First-principles data

Sn2ZrF8 [C2/m, no. 12], Bi_Sn, 1-in-6 replacement by GGA-PBEsol (remark: doubtful: differences from other cells or methods may come from unequal k-meshes, smearings or other settings) → highest spin magnetic moment among all atomic sites 0.980 μB
HfGe [Cmcm] by r²SCAN → calculated electronic band gap 0.0 eV [experiment: HfGe (Pnma): band gap 0 eV (metallic, no gap)]